Computed values

Task: estimate the mBEEF result for ScCa2BiO6 in R3 (remark: doubtful).
Answer: hole eff. mass (directional harmonic avg.) 3.043 m_e

Task: estimate the TM result for Nb2W4Mo3 in P-3m1 (remark: doubtful: it includes the strain energy of another functional's geometry).
Answer: heat of formation 0.0 eV per atom

Task: estimate the DFT-r2SCAN result for RbScS2O8 in P-3m1 (remark: without LO-TO splitting).
Answer: maximum zone-center phonon frequency (no LO-TO splitting) 1299 cm⁻¹

Task: estimate the DFT-r2SCAN result for Mo8SiGe3 in P422.
Answer: a-axis lattice constant 6.005 Å, unit-cell edge length c 5.016 Å, density ρ 9.306 g/cm³ and mean nearest-neighbour distance 2.547 Å

Task: estimate the DFT-HSE06 result for TaRh5 in Cmmm.
Answer: calculated E_g 0.0 eV

Task: estimate the DFT-r2SCAN result for Zr2Cu2GaAl in P-6m2.
Answer: density ρ 6.756 g/cm³, mean nearest-neighbour distance 2.597 Å, a-axis lattice constant 4.220 Å, unit-cell edge length c 6.474 Å and average of the 11 shortest interatomic distances from the Cu site 2.849 Å

Task: estimate the DFT (LDA) result for GaAl3N3As in Pm (-0.8% uniaxial strain along [100]).
Answer: average DOS within approximately ±0.2 eV of the Fermi level 0.073 states/eV per atom, strain energy E_s 0.669 meV per atom and tension-positive uniaxial stress -1.936 GPa

Q: What does DFT-r2SCAN give for Cu3AsSe3S in R3m (at 2 GPa)?
A: The volumetric strain is -2.627 %.

Task: estimate the PET-MAD-S 1.6 (machine-learned potential) result for YAgSe2 in P-42_1m (remark: without LO-TO splitting).
Answer: maximum zone-center phonon frequency (no LO-TO splitting) 202 cm⁻¹

Q: What does DFT-PBEsol give for ZnPbSb2 in I-42d?
A: The mean atomic volume is 32 Å^3/atom.

Task: estimate the SCAN+rVV10 result for SrLaYF8 in C2 (remark: doubtful: it includes the strain energy of another functional's geometry).
Answer: SrY2F8–SrLa2F8 mixing energy (C2/m endmembers as reference) 9.168 meV per atom

Q: What does optB88-vdW give for ZrMoN in P4/nmm?
A: The average DOS within approximately ±0.2 eV of the Fermi level is 0.427 states/eV per atom.

Q: What does DFT-PBEsol give for Ca2CdZn3Te6 in P3m1?
A: The calculated E_g is 1.1 eV.

Q: What does M05-2X give for TlNbO3 in P4mm?
A: The calculated E_g is 6.0 eV.

Q: What does DFT-PBEsol give for TaMo8 in I4/mmm (+2.25% shear strain between [001] and [100])?
A: The average DOS within approximately ±0.2 eV of the Fermi level is 0.519 states/eV per atom, the strain energy E_s is 2.465 meV per atom and the σ_shear is 2.325 GPa.

Task: estimate the vdW-DF-cx result for Li3H2F in P-3m1.
Answer: minimum optical phonon frequency ω_min at the Γ point (imaginary modes negative) 206.4 cm⁻¹

Q: What does SCAN give for L12 PtPd3 in Pm-3m (-3% biaxial strain in the (001) plane, other dimensions held) (remark: doubtful)?
A: The average Fermi velocity is 2.868 10⁵ m/s.

Q: What does DFT-r2SCAN give for Ag2MgGeSeTe3 in Cm?
A: The hole eff. mass (directional harmonic avg.) is 0.212 m_e.

Task: estimate the DFT-HSE06 result for Ca3Pd2 in Immm.
Answer: mean atomic volume 26 Å^3/atom

Task: estimate the HSE12s result for tetradymite-type Sb2SeTe2 in R-3m (at 1 GPa).
Answer: calculated E_g (direct) 0.182 eV
When Sb2SeTe2 (R-3m) at ambient pressure is measured, the band gap is 0.34 eV (296 K, optical transmission).

Task: estimate the DFT-PBEsol result for Sr2CaBN3 in P4/mmm.
Answer: m_e* 0.29 m_e

Q: What does DFT-HSE06 give for SrHgSi in P63/mmc (+0.8% uniaxial strain along [0001])?
A: The calculated E_g is 0.0 eV.

Task: estimate the r²SCAN+D3(BJ)-ATM result for BaSrGa4O8 in P-31m.
Answer: m_e* 0.36 m_e

Task: estimate the DFT-r2SCAN result for KSbTe2 in C2/c.
Answer: average of the 2 shortest interatomic distances from the Te site 2.968 Å